DFT results

DFT-r2SCAN run on ordered CdS0.5Se0.5 in No. 160, neutral H interstitial (H_{i}), 48-atom cell finished: theoretical largest gap near EF = 1.009 eV, theoretical occupied-unoccupied gap = 0.000 eV
DFT-HSE06 run on BiSb3Se4Te2, P-on-Te substitution (PTe) (next to 1 Bi and 5 Sb) in a sheet, 1 in 4 finished: theoretical largest gap near EF = 0.950 eV, theoretical occupied-unoccupied gap = 0.000 eV
DD-RSH-CAM run on Cs2AsTe3 in P21/c finished: theoretical largest gap near EF = 1.705 eV, theoretical occupied-unoccupied gap = 1.705 eV
r²SCAN+D3(BJ) run on SrRuIrO6 in No. 149, neutral Kr interstitial (Kr_{i}), 27-atom cell (remark: doubtful) finished: theoretical largest gap near EF = 0.302 eV, theoretical occupied-unoccupied gap = 0.302 eV
TPSSh run on andalusite (Al2SiO5) finished: theoretical largest gap near EF = 6.314 eV, theoretical occupied-unoccupied gap = 6.314 eV [experimental value: band gap 9.2 eV (andalusite, 300 K, normal-incidence specular reflectance)]
DFT-HSE06 run on WMo3Se8 in Imm2 finished: theoretical largest gap near EF = 1.399 eV, theoretical occupied-unoccupied gap = 1.399 eV
DFT-HSE06 run on Ba2V3O9 in No. 4 finished: theoretical largest gap near EF = 2.888 eV, theoretical occupied-unoccupied gap = 2.888 eV, largest single-site spin moment (m_max) = 0.781 Bohr magnetons
DFT-HSE06 run on Be4Cd11GaSe16 in No. 121 finished: theoretical largest gap near EF = 1.793 eV, theoretical occupied-unoccupied gap = 0.000 eV
DFT-HSE06 run on Cd4Zn2S3Te3 in No. 156, Ga-on-Cd substitution (GaCd) (site 2 of 4), 1 in 12 finished: theoretical largest gap near EF = 0.309 eV, theoretical occupied-unoccupied gap = 0.000 eV
HLE17 run on ScAlTiO5 in No. 36 finished: theoretical largest gap near EF = 3.326 eV, theoretical occupied-unoccupied gap = 3.326 eV
HISS run on strontium tin oxide (SrSnO3) in No. 74, Ti-on-Sr substitution (TiSr), 1 in 8 finished: theoretical largest gap near EF = 2.438 eV, theoretical occupied-unoccupied gap = 1.785 eV [experimental value: undoped SrSnO3 (Pnma): optical gap 4.1 eV (roughly, an indirect gap, at an unstated temperature)]
DFT-HSE06 run on 4H-ZnS in P63mc, As substituting for Zn (site 2 of 2), 1 in 16 finished: theoretical largest gap near EF = 1.443 eV, theoretical occupied-unoccupied gap = 0.000 eV, net spin magnetisation per cell = 1 Bohr magnetons, largest single-site spin moment (m_max) = 0.325 Bohr magnetons [experimental value: undoped ZnS (4H, P63mc): band gap 3.85 eV]
DFT-HSE06 run on lithium manganese dioxide (LiMnO2) in No. 70, neutral Li on the Mn site (LiMn), 32-atom cell finished: theoretical largest gap near EF = 0.917 eV, theoretical occupied-unoccupied gap = 0.000 eV, net spin magnetisation per cell = 4 Bohr magnetons, largest single-site spin moment (m_max) = 3.721 Bohr magnetons
DFT (LDA) run on ZnTa2N4 in No. 227, P-on-N substitution (PN), 1 in 32 finished: theoretical largest gap near EF = 0.446 eV, theoretical occupied-unoccupied gap = 0.446 eV
GAM run on SrCeN2 in No. 166, neutral H interstitial (H_{i}), 28-atom cell finished: theoretical largest gap near EF = 0.865 eV, theoretical occupied-unoccupied gap = 0.000 eV
DFT-HSE06 run on indium gallium zinc oxide (InGaZnO4) in No. 160, Sn-on-Zn substitution (SnZn), 1 in 4 finished: theoretical largest gap near EF = 1.833 eV, theoretical occupied-unoccupied gap = 1.123 eV [experimental value: undoped InGaZnO4 (R-3m): band gap 3.27 eV (powder, optical gap)]